First-principles data

Q: What does HISS give for Fe<sub>3</sub>Ru<sub>4</sub>Si (space group #139)?
A: The atomic volume is 13 Å3/atom.

Q: What does rev-vdW-DF2 give for In3GaTe2Se2 (space group R3m)?
A: The atomic volume is 32 Å3/atom.

Task: estimate the r2SCAN result for ordered In<sub>0.5</sub>Ga<sub>0.5</sub>P<sub>0.25</sub>Sb<sub>0.75</sub> (space group #156) (-1.6% biaxial strain in the (0001) plane).
Answer: atomic volume 29 Å3/atom

Task: estimate the r2SCAN result for SrLaAgZn (space group #8).
Answer: atomic volume 30 Å3/atom

Q: What does r2SCAN give for Cd<sub>5</sub>Hg<sub>2</sub>Te<sub>7</sub> (space group #160) (+1.5% biaxial strain in the (0001) plane)?
A: The atomic volume is 36 Å3/atom.

Task: estimate the SevenNet-l3i5 (machine-learned potential) result for Sc<sub>7</sub>Ni<sub>2</sub>Te<sub>2</sub> (space group #44) (+3% uniaxial strain along [100]).
Answer: atomic volume 22 Å3/atom

Q: What does HSE06+D3 give for C<sub>2</sub>H<sub>10</sub>N<sub>2</sub>OTe<sub>3</sub>W (space group #14)?
A: The atomic volume is 14 Å3/atom.

Task: estimate the PBEsol result for K2HfHF5 (space group Amm2) (at 16 GPa).
Answer: atomic volume 11 Å3/atom

Task: estimate the PET-OMAD-S (machine-learned potential) result for In5BAs6 (space group Pm).
Answer: atomic volume 25 Å3/atom

Q: What does PBEsol give for MoCo5Si4 (space group P4/mmm)?
A: The atomic volume is 11 Å3/atom.

Task: estimate the r2SCAN result for PbCu<sub>3</sub>InS<sub>4</sub> (space group #40).
Answer: atomic volume 20 Å3/atom

Task: estimate the PBEsol result for ordered Pd<sub>2</sub>Al<sub>1.5</sub>Ga<sub>1.5</sub> (space group #7).
Answer: atomic volume 16 Å3/atom

Q: What does PBEsol give for Cu3AsCl3 (space group Pm)?
A: The atomic volume is 21 Å3/atom.

Q: What does PBEsol give for Sn<sub>2</sub>Si<sub>2</sub>CGe<sub>3</sub> (space group #35)?
A: The atomic volume is 21 Å3/atom.

Q: What does rigid-ion Morse (force field) give for GeSi2O6 (space group C222) (+1.6% biaxial strain in the (001) plane)?
A: The atomic volume is 15 Å3/atom.

Q: What does PET-MAD-S 1.6 (machine-learned potential) give for Ga<sub>5</sub>P<sub>3</sub>Se<sub>3</sub> (space group #25)?
A: The atomic volume is 22 Å3/atom.

Q: What does PET-OMat-S (machine-learned potential) give for RbHf2Cl6 (space group P-31m)?
A: The atomic volume is 29 Å3/atom.

Q: What does TM give for Cd4SeTe3 (space group P3m1)?
A: The atomic volume is 33 Å3/atom.

Q: What does PBEsol give for CaUSi<sub>4</sub> (space group #119)?
A: The atomic volume is 18 Å3/atom.

Task: estimate the r2SCAN result for Sn<sub>3</sub>CdS<sub>4</sub> (space group #221).
Answer: atomic volume 23 Å3/atom

Q: What does PBEsol give for Cs3Au2I (space group P4/mmm)?
A: The atomic volume is 40 Å3/atom.

Task: estimate the r2SCAN+SOC result for ScSn<sub>2</sub>N<sub>3</sub> (space group #164).
Answer: atomic volume 13 Å3/atom

Q: What does vdW-DF-C09 give for 2H-WTe<sub>2</sub> (-1.5% uniaxial strain along [11-20])?
A: The atomic volume is 25 Å3/atom.

Q: What does r2SCAN give for Sn<sub>5</sub>SiGe<sub>6</sub> (space group #156)?
A: The atomic volume is 28 Å3/atom.

Q: What does rSCAN give for FrRbK<sub>2</sub>Cl<sub>4</sub> (space group #10)?
A: The atomic volume is 36 Å3/atom.

Task: estimate the MS0 result for CsCl-type IrGa (space group Pm-3m).
Answer: atomic volume 14 Å3/atom
In experiments on IrGa (Pm-3m), the volume is 13.55 Å³/atom (diffraction).

Q: What does SevenNet-l3i5 (machine-learned potential) give for Zr4C2PO (space group R-3m)?
A: The atomic volume is 14 Å3/atom.

Q: What does PET-OMat-S (machine-learned potential) give for CoGaAl<sub>2</sub> (space group #63) (-3% biaxial strain in the (010) plane)?
A: The atomic volume is 14 Å3/atom.

Task: estimate the PBEsol result for Ag<sub>4</sub>SeF<sub>2</sub> (space group #139).
Answer: atomic volume 20 Å3/atom

Task: estimate the r2SCAN+D3(BJ) result for SeS (space group #1) (remark: doubtful: it relaxed to a cell whose proportions differ from the given one's by over 8%).
Answer: atomic volume 26 Å3/atom

Q: What does r2SCAN give for YNiSn2 (space group Cmcm)?
A: The atomic volume is 22 Å3/atom.

Q: What does SCAN give for W<sub>2</sub>RuCu (space group #123)?
A: The atomic volume is 14 Å3/atom.